Crystal	Space group	Case	Method	Result	measured
MnS₂	Pa3̄	-	PBEsol	density 4.924 g/cm³; mean distance to the nearest neighbour 2.259 Å; lattice constant a 5.435 Å; mean distance from the S site to its 4 nearest neighbours 2.261 Å	MnS2 (hauerite, Pa-3): density = 3.46 g/cm³ (specific gravity)
4H-ZnS	P63mc	started as P63mc	PBEsol	density 4.216 g/cm³; mean distance to the nearest neighbour 2.318 Å; lattice constant a 3.783 Å; lattice constant c 12.39 Å; shortest distance from Zn to another atom 2.317 Å	a = 3.82, c = 12.48 Å (4H); ZnS (phase not stated): density = 4.09 g/cm³ (300 K)
fluorite-type SnO₂	-	-	PBE	density 7.368 g/cm³; mean distance to the nearest neighbour 2.226 Å; lattice constant a 5.141 Å; mean distance from the Sn site to its 8 nearest neighbours 2.226 Å	SnO2 (P42/mnm): density = 7 g/cm³ (288 to 298 K)
NiCu	P4/nmm	-	PBE	density 8.905 g/cm³; mean distance to the nearest neighbour 2.491 Å; lattice constant a 2.522 Å; lattice constant c 7.166 Å; mean distance from the Cu site to its 12 nearest neighbours 2.546 Å	-
In₄ZnCdO₈	F4̄3m	+0.75% [001] uniaxial strain	r2SCAN	density 6.751 g/cm³; mean distance to the nearest neighbour 2.131 Å; shortest distance from Cd to its first shell of neighbours 2.175 Å; longest distance from Cd to its first shell of neighbours 2.175 Å; mean transverse strain -0.282 %	-
Cu₂AgRh	Pmm2	-	PBEsol	density 10.43 g/cm³; mean distance to the nearest neighbour 2.608 Å; lattice constant a 2.670 Å; lattice constant b 4.271 Å; lattice constant c 4.717 Å; mean distance from the Rh site to its 12 nearest neighbours 2.655 Å	-
Al₂GaAs₃	Cmcm	-	PBE	density 4.206 g/cm³; mean distance to the nearest neighbour 2.470 Å; lattice constant a 4.298 Å; lattice constant b 22.18 Å; lattice constant c 5.774 Å; mean distance from the As site to its first shell of neighbours 2.548 Å	-
ordered Al₀.₅Ga₀.₅N	P4/mmm	-	PBEsol	density 5.834 g/cm³; mean distance to the nearest neighbour 2.070 Å; lattice constant a 2.927 Å; lattice constant c 4.143 Å; mean distance from the Al site to its 6 nearest neighbours 2.070 Å	-
SnSiO4	C2221	-	PBEsol	density 3.591 g/cm³; mean distance to the nearest neighbour 1.688 Å; lattice constant a 7.209 Å; lattice constant b 7.234 Å; lattice constant c 7.477 Å; mean distance from the Sn site to its 4 nearest neighbours 1.945 Å	-
SnHfO₄	Pnc2	-	PBEsol	density 8.332 g/cm³; mean distance to the nearest neighbour 2.030 Å; lattice constant a 5.208 Å; lattice constant b 4.860 Å; lattice constant c 5.689 Å; mean distance from the Sn site to its 7 nearest neighbours 2.253 Å	-
ordered Ga₀.₈₇₅Al₀.₁₂₅P	P4̄m2	-	PBEsol	density 3.928 g/cm³; mean distance to the nearest neighbour 2.357 Å; lattice constant a 3.850 Å; lattice constant c 21.76 Å; mean distance from the P site to its 4 nearest neighbours 2.357 Å	-
hexagonal PbPt	-	-	PBEsol	density 15.22 g/cm³; mean distance to the nearest neighbour 2.786 Å; lattice constant a 4.304 Å; lattice constant c 5.470 Å; mean distance from the Pb site to its 6 nearest neighbours 2.837 Å	a = 4.25, c = 5.46 Å (NiAs type (B8))
NiMo	R3̄m	-	PBEsol	density 9.853 g/cm³; mean distance to the nearest neighbour 2.640 Å; lattice constant a 2.640 Å; lattice constant c 12.96 Å; mean distance from the Ni site to its 12 nearest neighbours 2.641 Å	-
V₃Ga₃As₈	P6̄	-	PBEsol	density 4.920 g/cm³; mean distance to the nearest neighbour 2.392 Å; lattice constant a 9.986 Å; lattice constant c 3.758 Å; mean distance from the As site to its 3 nearest neighbours 2.432 Å	-
pyrite-type RuO₂	-	-	PBEsol	density 7.902 g/cm³; mean distance to the nearest neighbour 1.973 Å; lattice constant a 4.818 Å; shortest distance from Ru to another atom 1.973 Å	a = 4.859 Å (time-of-flight neutron powder diffraction); RuO2 (tetragonal, P42/mnm): density = 6970 kg/m³ (298 K)
ordered InSb₀.₇₅P₀.₂₅	P4̄3m	-	LDA	density 5.695 g/cm³; mean distance to the nearest neighbour 2.656 Å; lattice constant a 6.295 Å; mean distance from the Sb site to its 4 nearest neighbours 2.776 Å	-
BAlSb2	R3m	-	PBE	density 4.820 g/cm³; mean distance to the nearest neighbour 2.410 Å; lattice constant a 4.053 Å; lattice constant c 20.44 Å; mean distance from the B site to its 4 nearest neighbours 2.408 Å	-
cinnabar-type HgO	-	-	r2SCAN+D3(BJ)	density 11.09 g/cm³; mean distance to the nearest neighbour 2.063 Å; lattice constant a 3.585 Å; lattice constant c 8.744 Å; shortest distance from Hg to another atom 2.063 Å	density = 11.14 g/cm³ (trigonal), a = 3.577, c = 8.681 Å (diffraction)
AgCrSnS4	P2/m	-	PBEsol	density 4.802 g/cm³; mean distance to the nearest neighbour 2.465 Å; lattice constant a 6.257 Å; lattice constant b 3.583 Å; lattice constant c 6.276 Å; β of the conventional cell 90.64 °	AgCrSnS4 (cubic, Fd-3m): density = 4.61 g/cm³ (polycrystal, directly measured, below X-ray density)
Hg₈S₂Se₃Te₃	Pm	-	PBE	density 7.407 g/cm³; mean distance to the nearest neighbour 2.697 Å; lattice constant a 7.789 Å; lattice constant b 4.483 Å; lattice constant c 14.69 Å; β of the conventional cell 90.03 °	-
B2 AlCo	Pm3̄m	biaxially strained by +1% in the (110) plane	PBE	density 6.062 g/cm³; mean distance to the nearest neighbour 2.469 Å; shortest distance from Al to its first shell of neighbours 2.469 Å; longest distance from Al to its first shell of neighbours 2.495 Å; strain normal to the (110) plane -0.546 %	unstrained AlCo (Pm-3m): density = 6.04 g/cm³
NaCl-type CdS	-	-	PBE	density 5.811 g/cm³; mean distance to the nearest neighbour 2.743 Å; lattice constant a 5.487 Å; shortest distance from Cd to another atom 2.743 Å	a = 5.464 Å (powder); CdS (hexagonal, P63mc): density = 4.826 g/cm³ (single crystal, 298 K)
Ni₃CoSi₈	Pm3̄m	biaxially strained by +1% in the (001) plane	PBE	density 4.784 g/cm³; mean distance to the nearest neighbour 2.336 Å; shortest distance from Si to its first shell of neighbours 2.330 Å; longest distance from Si to its first shell of neighbours 2.357 Å; strain normal to the (001) plane -1.055 %	-
ordered Sn₀.₃₇₅Si₀.₁₂₅Ge₀.₅	P4̄3m	biaxially strained by +1.2% in the (001) plane	PBEsol	density 5.215 g/cm³; mean distance to the nearest neighbour 2.529 Å; shortest distance from Si to its first shell of neighbours 2.461 Å; longest distance from Si to its first shell of neighbours 2.461 Å; strain normal to the (001) plane -1.070 %	-